Calculated properties

Compound & Symmetry & Case & Method & Remark & Result & measured \\
\hline
Rb3CrSe4 & I-43m & - & PBEsol & - & cell volume per atom 33 A^3/atom & - \\
barium zirconium sulfide (BaZrS$_3$) & I4/mcm & - & HSE06 & - & calculated band gap 1.8 eV & BaZrS3 (Pnma): band gap = 1.88 eV (powder, diffuse reflectance) \\
Hf$_2$C & P$\bar{3}$m1 & at the lattice parameters of Ta$_2$C & PET-MAD-S 1.6 (machine-learned potential) & - & G$_{Hill}$ 88.77 GPa; E$_{VRH}$ 234.7 GPa; C$_{11}$ 430.0 GPa; C$_{12}$ 108.1 GPa; C$_{13}$ 116.0 GPa; C$_{33}$ 435.1 GPa & - \\
tin(IV) fluoride (SnF$_4$) & I$\bar{4}$3m & - & LDA & - & cell volume per atom 12 A^3/atom & SnF4 (I4/mmm): volume = 13.01 Å³/atom (diffraction) \\
Ge$_9$Sn & I$\bar{4}$ & ε$_{biax}$ = +1.6% in the (001) plane & PET-MAD-S 1.6 (machine-learned potential) & - & strain energy E$_s$ 3.379 meV/atom; direction-averaged in-plane stress σ$_{ip}$ (positive for tension) 1.398 GPa & - \\
tantalum oxytribromide (TaOBr$_3$) & Aem2 & - & rev-vdW-DF2 & doubtful & directionally averaged hole effective mass (harmonic mean) 1.807 m₀ & - \\
NiCoFe$_5$ & R3m & +4.5% biaxial strain parallel to (10$\bar{1}$0), zero out-of-plane strain & MACE-MPA-0 (machine-learned potential) & - & strain energy E$_s$ 41.45 meV/atom; direction-averaged in-plane stress σ$_{ip}$ (positive for tension) 12.44 GPa & - \\
Rh$_3$MnSc$_2$ & P$\bar{3}$m1 & - & PET-OMat-S (machine-learned potential) & - & G$_{Hill}$ 63.91 GPa; E$_{VRH}$ 165.5 GPa; C$_{11}$ 221.6 GPa; C$_{12}$ 92.03 GPa; C$_{13}$ 88.95 GPa; C$_{33}$ 228.9 GPa & - \\
C3H5AuClN & P21/m & at 2 GPa & r2SCANh & - & calculated minimum vertical band gap 4.320 eV & - \\
PtSe2 & Pnnm & - & optB88-vdW & - & cell volume per atom 22 A^3/atom & PtSe2 (P-3m1): volume = 20.18 Å³/atom (diffraction) \\
tetragonal NdCuGa3 & No. 107 & - & PBEsol & - & cell parameter a 4.175 Å; lattice constant c 10.36 Å; calculated density 7.669 g cm⁻³; mean nearest-neighbour distance 2.535 Å & a = 4.191, c = 10.409 Å (200 K, diffraction) \\
Al$_6$NiRu$_3$ & Amm2 & - & PET-OMat-S (machine-learned potential) & without LO-TO splitting & top zone-centre optical mode 403 cm-1 & - \\